MnMoPtNi [#47]
functional: DFT (r2SCAN)
remark: doubtful
density of states within about 0.2 eV of the Fermi level: 0.578 states/eV per atom
mean Fermi velocity: 3.045 10⁵ m/s
spin polarisation near the Fermi level: -52.66 %
largest spin moment on one atom: 3.275 μB

RhPt5 [P4/mmm], +3% biaxial strain in the (001) plane
functional: DFT (r2SCAN)
remark: doubtful
energy relative to the unstrained cell: 19.52 meV/atom

Fe2AlB2 [Cmmm], +3.6% uniaxial strain along [100], other dimensions held
functional: MS-PBEl
density of states within about 0.2 eV of the Fermi level: 0.207 states/eV per atom
spin polarisation near the Fermi level: 24.91 %
largest spin moment on one atom: 1.515 μB
energy relative to the unstrained cell: 15.35 meV/atom
uniaxial stress, positive in tension: 14.77 GPa
experimental value: unstrained Fe2AlB2 (Cmmm): ordered moment = 1.19 μB (powder, for Fe, 2 K, saturation magnetization per Fe atom)

TiB [#62], +4.5% uniaxial strain along [100]
functional: DFT (r2SCAN)
density of states within about 0.2 eV of the Fermi level: 0.466 states/eV per atom
energy relative to the unstrained cell: 25.25 meV/atom
uniaxial stress, positive in tension: 16.67 GPa

Al5Ga3Sb4As4 [#8]
functional: WC
remark: doubtful: it includes the strain energy of another functional's geometry
formation energy: -0.1 eV/atom

Mn4PtPd2Ni3 [P4mm]
functional: BLYP
density of states within about 0.2 eV of the Fermi level: 0.834 states/eV per atom
spin polarisation near the Fermi level: -15.43 %
largest spin moment on one atom: 3.627 μB

LaZnGeI [#166], +3.6% biaxial strain in the (0001) plane
functional: rev-vdW-DF2
energy relative to the unstrained cell: 19.34 meV/atom
mean in-plane stress, positive in tension: 2.979 GPa

Y4SbTe3S [Cm]
functional: SevenNet-l3i5 (machine-learned potential)
formation energy: -1.5 eV/atom

FeB-type MnB [#62], -0.75% uniaxial strain along [010]
functional: PET-OMat-S (machine-learned potential)
energy relative to the unstrained cell: 0.673 meV/atom
uniaxial stress, positive in tension: -3.282 GPa

Sc2Ge2O7 [P43212]
functional: DSH
calculated smallest direct gap: 7.422 eV

CaCu2Se2 [#164], on the lattice of CaCu2S2
functional: SCAN
calculated band gap: 1.5 eV

Ga2AlN2Sb [P3m1]
functional: LDA+SOC
density of states within about 0.2 eV of the Fermi level: 0.191 states/eV per atom

Ba2ZnF6 [#139], -1% biaxial strain in the (110) plane
functional: HSE06+BSE
binding energy of the lowest direct exciton: 1.589 eV
energy of the lowest bright exciton: 7.162 eV
refractive index at 589 nm with excitons: 1.625

K2LiGaF6 [#225]
functional: PET-OMAD-S+D3(BJ) (machine-learned potential)
volume: 12 Å³/atom

Ti3Co13 [#187]
functional: DFT (r2SCAN)
remark: doubtful
volume: 11 Å³/atom

ZrSe3 [#11], +1.6% uniaxial strain along [001]
functional: r2SCAN+D3(BJ)
calculated smallest direct gap: 0.950 eV

K4InBrCl4 [#8], +2.4% biaxial strain in the (001) plane, other dimensions held
functional: hybrid DFT (HSE06)
calculated band gap: 4.1 eV

Ti2Co2In [#127]
functional: TASK
density of states within about 0.2 eV of the Fermi level: 0.716 states/eV per atom

CoRh4 [#87]
functional: SCAN
calculated band gap: 0.0 eV

ZrSn3Se8 [#164], +1.12% shear strain between [11-20] and [0001]
functional: PET-OMat-S+D3(BJ) (machine-learned potential)
energy relative to the unstrained cell: 0.098 meV/atom
shear stress: 0.106 GPa

LiFe3C [#221]
functional: DFT (LDA)
density of states within about 0.2 eV of the Fermi level: 0.809 states/eV per atom
spin polarisation near the Fermi level: -79.04 %
largest spin moment on one atom: 1.746 μB

Co3CuAl4 [#123], +2.4% uniaxial strain along [100]
functional: OFR2
density of states within about 0.2 eV of the Fermi level: 0.436 states/eV per atom

Au6BBi2 [#225]
functional: HSE12s
calculated band gap: 0.0 eV

K2Ru4As3P [#38]
functional: DFT-PBEsol
lowest optical phonon at the zone centre (negative if imaginary): 97.04 cm⁻¹

Hf3ZrSb2As2 [#164], P-3m1 order with 5% unlike pairs
functional: optPBE-vdW
remark: doubtful: it includes the strain energy of another functional's geometry
formation energy: -0.8 eV/atom

MgTaCo4Ga2 [P4/mmm]
functional: DFT (r2SCAN)
volume: 13 Å³/atom

CH2As4 [#1]
functional: r2SCAN+D3(BJ)
remark: doubtful
mean electron effective mass: 0.35 m_e

BaCdBiH [P4/nmm]
functional: SevenNet-l3i5 (machine-learned potential)
lowest optical phonon at the zone centre (negative if imaginary): 20.38 cm⁻¹

C11H15CuCl2N2O2 [P1], on the lattice of C11H15AuCl2N2O2
functional: r2SCAN+D3(BJ)
remark: doubtful: the result may have an error that comes from the set-up or the analysis
mean electron effective mass: 7.56 m_e

Pb4MgSe4Te [#160]
functional: GFN1-xTB (tight binding)
volume: 25 Å³/atom

Sc2S3 [Fddd], +2.4% biaxial strain in the (001) plane, other dimensions held
functional: r2SCAN+D3(BJ)
calculated band gap: 1.4 eV
experimental value: unstrained Sc2S3 (Fddd): band gap = 2.8 eV

As4SiS8 [#216], at 4.5 GPa
functional: DFT-PBEsol
hole mass (harmonic mean over directions): 0.537 m_e
median energy of the optical transitions: 3.658 eV